DFT (PBEsol) gives Li2S3Sn (space group Cc) a formation energy per atom of -0.91 eV/atom.

HSE06 hybrid DFT gives CuGeP2 (space group I-42d) (remark: doubtful: it includes the strain energy of another functional's geometry) a formation energy per atom of -0.01 eV/atom.

DFT (PBEsol) gives C2Cr3Mo (space group Fmm2) a formation energy per atom of 0.06 eV/atom.

BEEF-vdW gives Ruddlesden-Popper Al2O7Sm2Sr a formation energy per atom of -3.09 eV/atom.

WC gives Ge2LaZn (space group Cmcm) (remark: doubtful: it includes the strain energy of another functional's geometry) a formation energy per atom of -0.57 eV/atom.

r2SCAN+D3(BJ) predicts that a two-dimensional (2D) nanosheet of GaIn7Se8 (space group R3m) (layer count 1) has a formation energy per atom of -0.60 eV/atom.

MS-PBEl predicts that CoPt (space group I41/amd) (remark: doubtful: it includes the strain energy of another functional's geometry) has a formation energy per atom of -0.14 eV/atom. As measured, CoPt (P4/mmm) has a formation enthalpy of -25 kJ/mol, or -0.13 eV/atom (thermochemical compilation).

r2SCAN meta-GGA predicts that Ba4CuAu2 (space group C2/m) has a formation energy per atom of -0.43 eV/atom.

HSE06 hybrid DFT gives CFFrO3Pb (space group P-6m2) a formation energy per atom of -1.79 eV/atom.

DFT (PBEsol) predicts that Pt8Zr (space group I4/mmm) has a formation energy per atom of -0.51 eV/atom.

DFT (PBEsol) gives Fe2MnNi (space group P3m1) a formation energy per atom of -0.01 eV/atom.

r2SCAN meta-GGA predicts that MnAg8Cu2 (space group C2/m) has a formation energy per atom of 0.07 eV/atom.

PET-OMat-S (machine-learned potential) gives Bi2Nb4Si (space group I4/mcm) a formation energy per atom of -0.23 eV/atom.

optB88-vdW gives InIrO4 (space group I41md) (remark: doubtful: it includes the strain energy of another functional's geometry) a formation energy per atom of -1.22 eV/atom.

PET-OMAD-S (machine-learned potential) predicts that Cd2PbSeSn2Te4 (space group Cmmm) has a formation energy per atom of -0.31 eV/atom.

MACE-MPA-0 (machine-learned potential) gives CrMo3Nb4 (space group P4/mmm) a formation energy per atom of -0.06 eV/atom.

DFT (PBEsol) gives Cu2Hf4LaN8Y (space group Amm2) a formation energy per atom of -1.44 eV/atom.

HSE06 hybrid DFT predicts that Co3La3Sb (space group P63/m) (remark: doubtful: it includes the strain energy of another functional's geometry) has a formation energy per atom of -0.37 eV/atom.

r2SCAN meta-GGA gives Li14Cu2O9 (space group P-3) a formation energy per atom of -1.71 eV/atom.

HSE06 hybrid DFT gives HfIr2Sb2Zr (space group P-42m) a formation energy per atom of -0.87 eV/atom.

r2SCAN-L predicts that RuCo2Al3 (space group P4/mmm) (remark: doubtful: it includes the strain energy of another functional's geometry) has a formation energy per atom of -0.61 eV/atom.

PET-OMat-S (machine-learned potential) predicts that Fe2Pd6Ag (space group C2/m) has a formation energy per atom of -0.08 eV/atom.

HSE06 hybrid DFT predicts that N4YZr4 (space group I4/m) (remark: doubtful: it includes the strain energy of another functional's geometry) has a formation energy per atom of -1.66 eV/atom.

rev-vdW-DF2 predicts that Cu2GaZr (space group Fm-3m) (remark: doubtful: it includes the strain energy of another functional's geometry) has a formation energy per atom of -0.32 eV/atom.